Calculated properties

Task: estimate the SevenNet-0+D3(BJ) (machine-learned potential) result for Bi substituting for Se in Sn2S3Se (Pmc21) (1 in 4).
Answer: substitution energy 1.0 eV

Q: What does PBEsol give for a (0001) film of Fe3Sn (about 8 Å thick, with Si for the outermost Sn)?
A: The magnetic moment is 1.7 μB/atom.

Q: What does HSE06 give for a two-dimensional structure of germanium selenide?
A: The electron affinity is 3.2 eV.

Task: estimate the PBE+D3(BJ) result for a neutral W-site vacancy (V(W)) in ordered W0.5Mo0.5Se2 (#164) (36-atom cell).
Answer: mean outward shift of the defect site's first shell of neighbours -0.043 Å and largest shift of a host atom 0.051 Å

In the lab, undoped RbH (Fm-3m) shows a band gap of 4.91 eV (powder, optical transmission).
Task: estimate the HSE06 result for the neutral Rb self-interstitial (Rb(i)) in rubidium hydride (#139) (under -2% of biaxial strain in the (001) plane, 32-atom cell).
Answer: computed widest gap near the Fermi level 3.435 eV, computed gap between filled and empty levels 0.000 eV and largest spin moment on one atom 0.026 μB

Q: What does PBE give for HgZnSeTe (#160)?
A: The lattice constant a is 4.417 Å, the lattice constant c is 21.37 Å, the density is 6.521 g/cm³, the mean distance to the nearest neighbour is 2.586 Å and the mean distance from Te to its 4 nearest neighbours is 2.729 Å.

Task: estimate the PBE+D3(BJ) result for a two-dimensional structure of 1T'-molybdenum ditelluride (3 layers).
Answer: mean distance to the nearest neighbour 2.724 Å, height between the outermost atoms 17.36 Å and mean spacing of the layers 6.632 Å

Q: What does revPBE+D3(BJ) give for In2Ga9GeAs12 (#156) (middle pair)?
A: The largest spin moment on one atom is 0.012 μB.

Q: What does GFN1-xTB (tight binding) give for a two-dimensional structure of NbSSe?
A: The density of states within about 0.4 eV of the Fermi level is 0.975 states/eV per atom.

Task: estimate the PBEsol result for PbSnSSe (#160).
Answer: lowest optical phonon at the zone centre (negative if imaginary) 41.86 cm⁻¹

Q: What does AM05 give for AuBe5-type ZrNi5 (#216) (remark: doubtful)?
A: The density of states within about 0.4 eV of the Fermi level is 1.175 states/eV per atom and the spin polarisation near the Fermi level is -11.49 %.

Task: estimate the PBE result for chromium nitride (#187).
Answer: density of states within about 0.2 eV of the Fermi level 0.710 states/eV per atom and mean Fermi velocity 3.285 10⁵ m/s